r2SCAN+U run on Mg2CrO4 (Fd-3m) finished: largest site-resolved magnetic moment = 1.56 μB, magnetization = 0.00 T, ferromagnetic stabilization energy relative to the lowest competing magnetic order = -1 meV per magnetic atom
r2SCAN run on PuNi3-type YNi3 finished: largest site-resolved magnetic moment = 0.38 μB, magnetization = 0.14 T, magnitude of the spin polarisation P at the Fermi energy = 36 %, ferromagnetic stabilization energy relative to the lowest competing magnetic order = 4 meV per magnetic atom; vs experiment: ordered moment = 0.065 μB (for Ni, neutron diffraction), saturation moment per atom = 0.03 μB (magnetic measurement)
OFR2 run on antiperovskite Co3SnC finished: largest site-resolved magnetic moment = 0.73 μB, magnetization = 0.48 T, magnitude of the spin polarisation P at the Fermi energy = 32 %, ferromagnetic stabilization energy relative to the lowest competing magnetic order = 25 meV per magnetic atom
r2SCAN+U run on FeIn3Ti2O10 (P2_1, No. 4) finished: largest site-resolved magnetic moment = 3.92 μB, magnetization = 0.00 T, ferromagnetic stabilization energy relative to the lowest competing magnetic order = -9 meV per magnetic atom
revTPSS run on TiMn (Pm-3m) finished: largest site-resolved magnetic moment = 1.03 μB, magnetization = 0.32 T, magnitude of the spin polarisation P at the Fermi energy = 72 %, ferromagnetic stabilization energy relative to the lowest competing magnetic order = 22 meV per magnetic atom
r2SCAN+U+rVV10 run on Sr3Fe3SbSi2O14 (P321) (remark: the magnetic order is undecided) finished: largest site-resolved magnetic moment = 3.83 μB, magnetization = 0.19 T, ferromagnetic stabilization energy relative to the lowest competing magnetic order = -16 meV per magnetic atom; vs experiment: ordered moment = 4.31 μB (for Fe, 1.8 K, neutron powder diffraction)
r2SCAN run on β-VTeO4 (P21/c) (remark: the magnetic order is undecided) finished: largest site-resolved magnetic moment = 0.69 μB, magnetization = 0.14 T, ferromagnetic stabilization energy relative to the lowest competing magnetic order = 0.0 meV per magnetic atom
r2SCAN+U run on ilmenite-type NiMnO3 finished: largest site-resolved magnetic moment = 2.57 μB, magnetization = 0.25 T, ferromagnetic stabilization energy relative to the lowest competing magnetic order = -62 meV per magnetic atom; vs experiment: ordered moment = 2.2 μB (for Mn, neutron diffraction), saturation magnetisation = 0.126 T (ilmenite, 298 K)
r2SCAN run on Mn5Co6Al (Cmmm, No. 65) finished: largest site-resolved magnetic moment = 2.97 μB, magnetization = 1.70 T, magnitude of the spin polarisation P at the Fermi energy = 94 %, ferromagnetic stabilization energy relative to the lowest competing magnetic order = 34 meV per magnetic atom
r2SCAN run on FeIrO4 (P2/c) finished: largest site-resolved magnetic moment = 3.56 μB, magnetization = 0.60 T, magnitude of the spin polarisation P at the Fermi energy = 71 %, ferromagnetic stabilization energy relative to the lowest competing magnetic order = 67 meV per magnetic atom
r2SCAN run on Co2CuGe2 (Pnma, No. 62) finished: largest site-resolved magnetic moment = 1.09 μB, magnetization = 0.00 T, magnitude of the spin polarisation P at the Fermi energy = 0.00 %, ferromagnetic stabilization energy relative to the lowest competing magnetic order = -30 meV per magnetic atom
r2SCAN run on Mo4N3 (I4/mmm, No. 139) finished: largest site-resolved magnetic moment = 0.57 μB, magnetization = 0.00 T, magnitude of the spin polarisation P at the Fermi energy = 0.00 %, ferromagnetic stabilization energy relative to the lowest competing magnetic order = -24 meV per magnetic atom
r2SCAN+U run on HfGeVO6 (P2/c, No. 13) finished: largest site-resolved magnetic moment = 0.76 μB, magnetization = 0.00 T, ferromagnetic stabilization energy relative to the lowest competing magnetic order = -4 meV per magnetic atom
r2SCAN run on TmCo2Ga3 (P6/mmm, No. 191) (remark: 4f moments left out) finished: largest site-resolved magnetic moment = 0.86 μB, magnetization = 0.00 T, magnitude of the spin polarisation P at the Fermi energy = 0.00 %, ferromagnetic stabilization energy relative to the lowest competing magnetic order = -12 meV per magnetic atom
r2SCAN run on Li3CuF6 (R-3) (remark: the magnetic order is undecided) finished: largest site-resolved magnetic moment = 1.22 μB, magnetization = 0.00 T, ferromagnetic stabilization energy relative to the lowest competing magnetic order = -1 meV per magnetic atom
r2SCAN+U run on Ni2FePdO6 (R3, No. 146) (remark: the magnetic order is undecided) finished: largest site-resolved magnetic moment = 3.92 μB, magnetization = 0.23 T, magnitude of the spin polarisation P at the Fermi energy = 100 %, ferromagnetic stabilization energy relative to the lowest competing magnetic order = -23 meV per magnetic atom
r2SCAN run on CuAs2O6 (C2/m, No. 12) finished: largest site-resolved magnetic moment = 0.73 μB, magnetization = 0.00 T, ferromagnetic stabilization energy relative to the lowest competing magnetic order = -13 meV per magnetic atom
r2SCAN run on Sr10MnRu4O20 (I4/mmm) (remark: the magnetic order is undecided) finished: largest site-resolved magnetic moment = 2.70 μB, magnetization = 0.00 T, magnitude of the spin polarisation P at the Fermi energy = 0.00 %, ferromagnetic stabilization energy relative to the lowest competing magnetic order = -1 meV per magnetic atom
LDA run on Ho4BS3 (R-3m, No. 166) (remark: 4f moments left out; the magnetic order is undecided) finished: largest site-resolved magnetic moment = 0.11 μB, magnetization = 0.02 T, magnitude of the spin polarisation P at the Fermi energy = 8 %, ferromagnetic stabilization energy relative to the lowest competing magnetic order = 1 meV per magnetic atom
r2SCAN run on Sc3CoGe3 (C2/m, No. 12) (remark: the magnetic order is undecided) finished: largest site-resolved magnetic moment = 0.92 μB, magnetization = 0.00 T, magnitude of the spin polarisation P at the Fermi energy = 0.00 %, ferromagnetic stabilization energy relative to the lowest competing magnetic order = -2 meV per magnetic atom
r2SCAN run on Nd2Co2Al (Immm) (remark: 4f moments left out) finished: largest site-resolved magnetic moment = 1.51 μB, magnetization = 0.26 T, magnitude of the spin polarisation P at the Fermi energy = 8 %, ferromagnetic stabilization energy relative to the lowest competing magnetic order = 6 meV per magnetic atom
r2SCANh run on NiWO4 (P2/c) finished: largest site-resolved magnetic moment = 1.70 μB, magnetization = 0.00 T, ferromagnetic stabilization energy relative to the lowest competing magnetic order = -10 meV per magnetic atom; vs experiment: ordered moment = 2.25 μB (for Ni, by neutron diffraction, on a single crystal)
r2SCAN run on TlFe2Cl6 (P-31m, No. 162) (remark: the magnetic order is undecided) finished: largest site-resolved magnetic moment = 3.80 μB, magnetization = 0.00 T
r2SCAN run on Ba2UN3 (Cmme, No. 67) finished: largest site-resolved magnetic moment = 0.31 μB, magnetization = 0.00 T, ferromagnetic stabilization energy relative to the lowest competing magnetic order = -1 meV per magnetic atom